DFT results

| Formula | Symmetry | Case | Functional | Remark | Volume per atom [Å^3/atom] | expt. |
|---|---|---|---|---|---|---|
| AlZr3 | P63/mmc | - | hybrid DFT (HSE06) | - | 21.1 | AlZr3 (Pm-3m): volume = 21.18 Å³/atom (diffraction) |
| AsIrTe | Pmn21 | - | DFT (LDA) | - | 20.3 | - |
| Cu3Au-type MgPt3 | - | - | hybrid DFT (HSE06) | - | 15.0 | MgPt3 (P4/mmm): volume = 14.00 Å³/atom (diffraction) |
| AgAl2Cu | R3m | - | EAM (force field) | doubtful: it relaxed to a cell whose proportions differ from the given one's by over 8% | 15.7 | - |
| AlIn2O6Sc | C2/m | - | MACE-MPA-0 (machine-learned potential) | - | 11.4 | - |
| Pb3Se2Sn2Te3 | R3m | -2.4% uniaxial deformation along [1-100] | DFT (LDA) | - | 29.1 | - |
| CdS3Te2Zn4 | R3m | -0.75% (11-20) biaxial strain | DFT (PBEsol) | - | 23.5 | - |
| Se3SnTeZn2 | Cm | - | HISS+SOC | - | 27.1 | - |
| Al2Ga4PSb5 | P3m1 | - | DFT (PBEsol) | - | 27.3 | - |
| SSe2Sn2Zn | P3m1 | - | PET-MAD-S 1.6 (machine-learned potential) | - | 30.9 | - |
| dizirconium carbide | P-3m1 | - | optB88-vdW | - | 17.2 | - |
| CdS3SeZn3 | R3m | - | Stillinger-Weber (force field) | - | 21.8 | - |